Q: What does DFT-LDA give for In3Ga2AlSb6 (Cm)?
A: The enthalpy of formation is -0.1 eV per atom.

Task: estimate the GGA-PBE result for tetragonal DyNi₁₀Si₂ (No. 129).
Answer: mean atomic volume 12 Å³/atom
Experiment gives DyNi10Si2 (P4/nmm) a volume of 12.00 Å³/atom (diffraction).

Task: estimate the WC result for 6H-SiC (starting from the P63mc structure).
Answer: mean atomic volume 11 Å³/atom
In experiments on it, the volume is 10.36 Å³/atom (6-layer polytype, diffraction).

Task: estimate the PBE+U result for rhombohedral CoO (No. 160) ((0001) in-plane biaxial strain of -2%).
Answer: maximum site-projected spin moment 2.551 μB
When unstrained CoO (Fm-3m) is measured, the ordered moment is 3.8 μB (for Co, bulk).

Q: What does DFT-LDA give for orthorhombic Ti₃Mo₃Al₄ (No. 38) (+3.38% shear deformation between [001] and [100])?
A: The computed energy gap is 0.0 eV.

Task: estimate the GGA-PBEsol result for cubic ordered Sc₀.₅Ga₀.₅N (No. 227).
Answer: energy relative to the R3̄m ordering 6.323 meV per atom

Task: estimate the PET-OMAD-S (machine-learned potential) result for trigonal Cd₂ZnS₂Se (No. 156).
Answer: elastic stiffness constant C44 18.06 GPa, Poisson's ratio (Voigt–Reuss–Hill average) 0.348, isotropic aggregate V_P 4.166 km/s, polycrystalline transverse sound velocity 2.013 km/s and Θ_D (elastic) 233.8 K

Task: estimate the DFT-LDA result for cotunnite-type MgH₂ (remark: doubtful: it includes the strain energy of another functional's geometry).
Answer: enthalpy of formation -0.3 eV per atom
In experiments on MgH2 (P42/mnm), the formation enthalpy is -75.3 kJ/mol, or -0.26 eV/atom (298.15 K).

Q: What does GGA-PBEsol give for Mn2Cu3 (C2/m) (+3% biaxial strain in the (001) plane, other dimensions held)?
A: The average DOS within approximately ±0.2 eV of the Fermi level is 0.714 states/eV per atom, the DOS spin polarization near E_F is -40.92 %, the maximum site-projected spin moment is 3.278 μB, the strain energy E_s is 16.42 meV per atom and the ⟨σ_∥⟩ (tension positive) is 7.343 GPa.

Task: estimate the GGA-PBEsol result for tetragonal ordered Mg₀.₅Cd₀.₅Te (No. 122) (+2% axial strain in the [001] direction).
Answer: strain energy E_s 0.953 meV per atom and uniaxial stress (tension positive) 0.467 GPa

Task: estimate the GGA-PBE result for Mo3Ni2Si10 (I4/mmm) (on the lattice of Co3Ni2Si10).
Answer: avg. NN distance r_NN 2.293 angstrom and ⟨d⟩ from the Mo site to its 8 NNs 2.386 angstrom

Q: What does GGA-PBEsol give for hexagonal ordered PtS₀.₅Se₀.₅ (No. 187)?
A: The frequency of the lowest Γ-point optical mode (negative values denote imaginary frequencies) is 39.53 cm-1.